hexagonal zirconium diphosphide (space group P6/mmm) by CHGNet 0.3.0 (machine-learned potential) -> atomic volume 16.0 Å³/atom; vs experiment: ZrP2 (Pnma): volume 16.69 Å³/atom (diffraction)
tetragonal LaIrSi₃ (space group I4mm) by DFT-r2SCAN -> atomic volume 18.1 Å³/atom; vs experiment: volume 18.04 Å³/atom (diffraction)
cubic copper (space group Fm3̄m) by DFT (LDA) -> atomic volume 10.8 Å³/atom; vs experiment: volume 11.60 Å³/atom (diffraction)
tetragonal SrSnTe₂ (space group P4/mmm) by DFT-r2SCAN -> atomic volume 35.3 Å³/atom
tetragonal TiNbCAs (space group P4/mmm) by DFT-PBEsol -> atomic volume 13.9 Å³/atom
tetragonal barium trisulfide (space group P4̄2₁m) by DFT-PBEsol -> atomic volume 23.8 Å³/atom; vs experiment: BaS3 (P21212): volume 24.16 Å³/atom (diffraction)
tetragonal WSiC₂ (space group P4̄m2) by DFT-PBEsol -> atomic volume 11.6 Å³/atom
rhombohedral calcium cyanamide (space group R3̄m) by WC -> atomic volume 14.4 Å³/atom; vs experiment: volume 14.54 Å³/atom (diffraction)
bcc vanadium, under 6 GPa by DFT-r2SCAN -> atomic volume 13.1 Å³/atom; vs experiment: V (Im-3m) at ambient pressure: volume 13.88 Å³/atom (diffraction)
Ti₂CIn MAX phase by PET-MAD-S 1.6 (machine-learned potential) -> atomic volume 15.0 Å³/atom
zincblende gallium arsenide, ε_biax = +2.4% in the (001) plane by DFT-PBEsol -> atomic volume 23.3 Å³/atom; vs experiment: unstrained GaAs (F-43m): volume 22.59 Å³/atom (diffraction)
Mg4PbSi (space group P4/mmm) by PET-OMAD-S (machine-learned potential) -> atomic volume 23.6 Å³/atom
tetragonal Al₂BP₃ (space group I4̄m2) by DFT-PBEsol -> atomic volume 17.2 Å³/atom
tetragonal Y₃GaN₄ (space group P4̄m2) by DFT-PBEsol -> atomic volume 16.0 Å³/atom
PbPtSeTe (space group R3m) by PET-OMAD-S (machine-learned potential) -> atomic volume 24.2 Å³/atom
Nb2CAs MAX phase (space group P63/mmc) by DFT-PBEsol -> atomic volume 14.0 Å³/atom
AlH3 (space group R-3c), at 3 GPa by DFT (LDA) -> atomic volume 7.3 Å³/atom; vs experiment: AlH3 (Pnnm) at ambient pressure: volume 9.52 Å³/atom (293 K, diffraction)
Li (space group Im-3m) by DFT-PBEsol -> atomic volume 20.2 Å³/atom; vs experiment: volume 21.61 Å³/atom (293 K, diffraction)
matlockite-type BaFCl (space group P4/nmm) by PET-OMAD-S (machine-learned potential) -> atomic volume 22.7 Å³/atom; vs experiment: volume 23.25 Å³/atom (diffraction)
tetragonal Zn₂STe (space group P4̄m2), ε_biax = +2.4% in the (001) plane by DFT (LDA) -> atomic volume 23.2 Å³/atom
BeTe (space group F-43m), +2.25% biaxial strain in the (001) plane by GFN1-xTB (tight binding) -> atomic volume 22.0 Å³/atom
tetragonal TaTiMo (space group I4mm) by DFT-r2SCAN -> atomic volume 16.7 Å³/atom
Ti2AlC MAX phase (space group P63/mmc) by DFT-r2SCAN -> atomic volume 13.9 Å³/atom
wurtzite SiGe by DFT-r2SCAN -> atomic volume 21.3 Å³/atom
diamond-cubic germanium, ε_biax = -0.75% in the (001) plane by DFT-PBEsol -> atomic volume 22.6 Å³/atom; vs experiment: unstrained Ge (Fd-3m): volume 22.64 Å³/atom (298 K, diffraction)
half-Heusler LiMgAs by r2SCAN+rVV10 -> atomic volume 19.4 Å³/atom
rhombohedral cesium hexafluoroniobate (space group R3̄) by DFT-PBEsol -> atomic volume 18.3 Å³/atom; vs experiment: volume 18.22 Å³/atom (diffraction)
B2 nickel monoaluminide (space group Pm3̄m) by rSCAN -> atomic volume 11.7 Å³/atom; vs experiment: volume 11.96 Å³/atom (diffraction)
AlB2-type magnesium diboride by RPBE -> atomic volume 9.9 Å³/atom; vs experiment: volume 9.68 Å³/atom (diffraction)
cristobalite-type boron phosphate (space group I4̄), ε_biax = -1.5% in the (100) plane by optB88-vdW -> atomic volume 10.1 Å³/atom; vs experiment: unstrained BPO4 (I-4): volume 10.38 Å³/atom (diffraction)
BN (space group F-43m), +3.6% uniaxial strain along [001] by PET-OMat-S (machine-learned potential) -> atomic volume 6.1 Å³/atom; vs experiment: unstrained BN (F-43m): volume 5.91 Å³/atom (diffraction)
trigonal Ga₂AlN₃ (space group P3m1) by DFT-PBE -> atomic volume 11.7 Å³/atom